HSE03 gives wurtzite MgTe (+5.4% shear, axes [1-100] and [11-20]) a calculated E<sub>g</sub> of 3.0 eV. Experiment gives unstrained MgTe (β, wurtzite, P63mc) a band gap of 3.49 eV (direct).
DFT (r2SCAN) predicts that monoclinic Sr<sub>2</sub>FeCuO<sub>4</sub> [C2/m] (at 4.5 GPa) has a calculated direct gap E<sub>g</sub>,dir of 1.032 eV.
r2SCAN+D3(BJ) predicts that triclinic C<sub>8</sub>Br<sub>8</sub>O<sub>2</sub>Te<sub>2</sub> [P-1] has a volume per atom of 23 Å^3/atom.
hybrid DFT (HSE06) predicts that RbCaSbCl6 [P312] has a m<sub>e</sub>* of 1.21 m_e.
HSE06+D3(BJ) predicts that monoclinic C<sub>12</sub>H<sub>6</sub>S<sub>6</sub> [C2/c] has a volume per atom of 14 Å^3/atom.
PBEsol+DMFT gives VS2 [R3m] a max. long-lived d moment (PM state) of 0.443 μ_B, a largest instantaneous d-shell magnetic moment of 1.822 μ_B and a quasiparticle mass enhancement of 1.400.
sX-LDA predicts that monoclinic Cd<sub>4</sub>Te<sub>2</sub>SSe [Cm] has a calculated direct gap E<sub>g</sub>,dir of 1.026 eV and a hole effective mass (harmonic mean over directions) of 0.307 m_e.
vdW-DF3-opt2 predicts that monoclinic ScSbSe<sub>3</sub> [P2<sub>1</sub>/m] ((001) plane strained biaxially by +1.6%, remaining dimensions unchanged) has a calculated direct gap E<sub>g</sub>,dir of 0.944 eV.
hybrid DFT (HSE06) gives orthorhombic La<sub>2</sub>AlSi<sub>2</sub> [Immm] a calculated E<sub>g</sub> of 0.0 eV.
DFT (r2SCAN) gives tetragonal MgSc<sub>2</sub>GeN<sub>4</sub> [I-42m] (-1% [100] uniaxial strain) an E<sub>strained</sub> − E<sub>unstrained</sub> of 0.389 meV per atom and a uniaxial stress σ (positive in tension) of -0.843 GPa.
optB86b-vdW+SOC predicts that Heusler MnCo2Sb [Fm-3m] has a DOS near E<sub>F</sub> (about ±0.2 eV) of 0.712 states/eV per atom, a highest spin magnetic moment among all atomic sites of 3.394 μ_B and a maximum absolute local orbital moment of 0.049 μ_B.
DFT-LDA gives rhombohedral FePt [R-3m] (remark: doubtful: it includes the strain energy of another functional's geometry) a formation energy per atom of 0.0 eV/atom. As measured, FePt (P4/mmm) has a formation enthalpy of -46 kJ/mol (high-temperature direct synthesis calorimetry).
PET-MAD-S 1.6 (machine-learned potential) predicts that HgPbSSe [P2/m] (at 4.5 GPa) has a volume per atom of 24 Å^3/atom.
hybrid DFT (HSE06) gives titanite-type CaGe<sub>2</sub>O<sub>5</sub> [C2/c] (at 16 GPa) a calculated E<sub>g</sub> of 5.5 eV.
DFT (r2SCAN) gives orthorhombic GePb<sub>3</sub> [Pmmn] a cell parameter a of 4.651 angstrom, a cell length b of 9.422 angstrom, a length of lattice vector c of 6.718 angstrom, a crystallographic density D<sub>x</sub> of 7.833 g/cm^3 and an avg. NN distance r<sub>NN</sub> of 2.753 angstrom.
DFT (PBEsol) gives tetragonal Fe<sub>6</sub>TlSn [P4/mmm] (ferromagnetically ordered) a formation energy per atom of 0.2 eV/atom.
MACE-MPA-0 (machine-learned potential) gives orthorhombic VCu<sub>3</sub> [Pmmn] a G<sub>H</sub> of 51.59 GPa, an isotropic Young's modulus in the Voigt–Reuss–Hill (VRH) scheme of 136.6 GPa, a relative total energy (P4/mmm phase taken as zero) of 89.39 meV per atom, a Poisson's ratio (Hill) of 0.324, an isotropic aggregate V<sub>P</sub> of 4.986 km/s and a polycrystalline transverse sound velocity of 2.546 km/s.
hybrid DFT (HSE06) gives tetragonal CdPb<sub>4</sub>SSe<sub>4</sub> [I4/m] a calculated direct gap E<sub>g</sub>,dir of 1.431 eV.
DFT-LDA gives BaLa2FeO6 [R-3] a highest spin magnetic moment among all atomic sites of 1.647 μ_B.
MACE-MPA-0 (machine-learned potential) gives La6Sn3O2 [I4/mmm] (+2.4% biaxial strain in the (001) plane, other dimensions held) an E<sub>strained</sub> − E<sub>unstrained</sub> of 11.94 meV per atom and an average in-plane stress (tensile positive) of 2.594 GPa.
hybrid DFT (HSE06) predicts that cubic TaCo [Pm-3m] (-1% biaxial strain parallel to (001)) (remark: not the ground state) has a magnetic moment per atom of 1.0 μ_B/atom.
hybrid DFT (HSE06) gives monoclinic In<sub>6</sub>S<sub>7</sub> [P2<sub>1</sub>/m] (-0.8% [010] uniaxial strain) a calculated E<sub>g</sub> of 0.8 eV. In the lab, unstrained In6S7 (P21/m) shows a band gap of 0.93 eV (optical band-edge spectroscopy).
DFT (PBEsol) gives orthorhombic Co<sub>2</sub>Ge [Pnma] (+0.8% [010] uniaxial strain) a volume per atom of 11 Å^3/atom.
r2SCAN+rVV10 gives tetragonal Ca<sub>4</sub>Zr<sub>3</sub>O<sub>10</sub> [I4/mmm] (at 4 GPa) a m<sub>e</sub>* of 0.53 m_e.